Computed values

The (111) face of L12 PtCu3 (slab thickness = 6.5 Å) was studied in DFT-PBEsol, where its work function Φ equals 5.2 eV.

The (010) face of ordered Ta0.5Nb0.5As2 (Cm) (slab thickness = 8.4 Å) was studied in DFT-HSE06 (remark: doubtful), where its work function Φ equals 4.7 eV.

Within HSE06@PBE, the (10-10) surface of Ga5AlN6 (P31m) (9.5 Å film) is found to have a calculated Eg^dir of 3.272 eV.

ordered Sn0.2Si0.3Ge0.5 (Cm) was studied in PET-OMat-S (machine-learned potential), where its ΘD (elastic) equals 329.2 K.

Within PBEsol+D3(BJ), the (11-20) surface of AuCu (P-6m2) (5.7 Å film) (remark: doubtful: it includes the strain energy of another functional's geometry) is found to have a surface energy σ of 2.4 J/m2.

The (11-20) face of BaPtZnGa (R3m) (slab thickness = 4.4 Å) was studied in DFT (LDA), where its work function Φ equals 2.3 eV.

Within DFT-r2SCAN, the (11-20) face of AlBNP (P3m1) (slab thickness = 9.5 Å) is found to have an electron affinity χ of 3.2 eV.

ordered Zr0.5Ti0.5O2 (Pmma) was studied in r2SCAN+rVV10, where its volume equals 13 Å³/atom.

Within optB88-vdW, an ultrathin sheet of WSSe (P-3m1) (3 layers thick) (remark: doubtful) is found to have an electron affinity χ of 4.5 eV.

CdBiS2Cl (Pnma) was studied in HSE06@PBE, where its calculated Eg^dir equals 2.892 eV.

Bi2SbAsSeTe5 (Pm) was studied in HSE06@PBE, where its calculated Eg^dir equals 0.305 eV.

Within revTPSS, rock-salt CaSe is found to have a volume of 26 Å³/atom.

The (100) face of SrLaGaO4 (I4mm) (slab thickness = 9.6 Å) was studied in DFT-PBEsol, where its mean nearest-neighbour (NN) spacing equals 2.094 Å, its separation of the film's two opposite outermost atomic planes equals 8.115 Å and its min. internuclear distance equals 1.898 Å.

Sc2Ti2O7 (C2/m) was studied in DFT-PBEsol, where its volume equals 13 Å³/atom.

Within LDA (VWN), HfS2 (P63mc) is found to have a calculated Eg^dir of 1.687 eV.

K2TaAsO6 (Fm-3m) was studied in MACE-MPA-0 (machine-learned potential), where its ΔEf equals -2.1 eV per atom.

La3FeO6 (R3) was studied in PET-OMat-S (machine-learned potential), where its arithmetic mean of the Voigt and Reuss shear moduli equals 41.15 GPa, its Young's modulus (Voigt–Reuss–Hill average) equals 109.7 GPa, its elastic tensor component C11 equals 212.0 GPa, its elastic tensor component C12 equals 123.8 GPa, its elastic tensor component C13 equals 70.41 GPa and its elastic tensor component C33 equals 114.9 GPa.

ReO3 (R-3m) was studied in DFT-PBE, where its calculated E_gap equals 0.0 eV. In experiments on ReO3 (phase not stated), the band gap is 0 eV (metallic, no gap).

The (110) surface of ScPdZnAl (F-43m) (11.3 Å film) was studied in PW91 (remark: doubtful: it includes the strain energy of another functional's geometry), where its surface energy σ equals 1.2 J/m2.

A neutral Na vacancy defect (next to 4 Ag, 1 Se and 4 Te) in ordered NaAgSe0.25S0.25Te0.5 (I4mm) (24-atom supercell, elemental reference states) was studied in DFT-r2SCAN, where its energy of formation equals 2.1 eV.

The (110) surface of rutile TiO2 (P42/mnm) (13.0 Å film) was studied in PBE0+D3(BJ)-ATM, where its electron affinity χ equals 4.4 eV. Measurements on TiO2 (rutile, P42/mnm) find an electron affinity of 4 eV (single crystal, derived from Au barrier height, assuming effective mass 9 m0, Au Schottky barrier).

Within DFT-r2SCAN, B2 NiAl is found to have a density of electronic states g(E) within roughly 0.4 eV on either side of the Fermi level of 0.410 states/eV per atom.

The (11-20) face of RuPdSi4 (R-3m) (slab thickness = 8.1 Å) was studied in DFT-PBE, where its work function Φ equals 4.6 eV.

Within DFT-PBE, BaS2 (C2/c) is found to have a lattice parameter a of 9.318 Å, a length of lattice vector b of 4.805 Å, a c-axis length of 9.084 Å, a ρ_calc of 3.727 g cm⁻³, a mean nearest-neighbour (NN) spacing of 2.469 Å and an angle β between the conventional lattice vectors a and c of 118.0 deg. Experiment gives BaS2 (C2/c) a = 9.299, b = 4.736, c = 8.993 Å (diffraction, on the paper's own axes) and a density of 3.84 g/cm³ (YbS2 type, single crystal, X-ray density, X-ray diffraction).

Within DFT-PBE, the (001) surface of IrO2 (P42/mnm) (4.7 Å film) is found to have a work function Φ of 4.7 eV.

The (10-10) face of Hf2TiCN2 (P-3m1) (slab thickness = 11.0 Å) was studied in MS2, where its density of electronic states g(E) within roughly 0.2 eV on either side of the Fermi level equals 0.320 states/eV per atom.

CaCdBr4 (C2/m) was studied in HSEsol, where its calculated Eg^dir equals 4.144 eV.

The (0001) face of α-Ti (slab thickness = 18.6 Å) was studied in DFT-r2SCAN, where its work function Φ equals 4.5 eV. In experiments on the (0001) surface of Ti (P63/mmc), the work function is 4.45 eV ((0001) face).

A neutral Si-on-Ge antisite defect (site 2 of 3) in ordered Ge1.5Si1.5N4 (Cc) (28-atom supercell, elemental reference states) was studied in DFT-PBE, where its energy of formation equals -2.3 eV.

An Al dopant on a Si site in orthorhombic NiSi (Pnma) (site fraction 1/16) was studied in DFT-r2SCAN, where its avg. dopant–NN distance (8 neighbors) equals 2.473 Å and its ΔV_atom/V_atom equals 0.431 %.

Within DFT-PBEsol, the (11-20) face of CoPd (R-3m) (slab thickness = 7.9 Å) is found to have a work function Φ of 4.7 eV.

The (100) face of LaAlO3 (I4/mcm) (slab thickness = 8.1 Å) was studied in DFT-PBE, where its calculated Eg^dir equals 3.796 eV. Measurements on bulk LaAlO3 (R-3c) find a band gap of 5.6 eV (single crystal, optical measurement).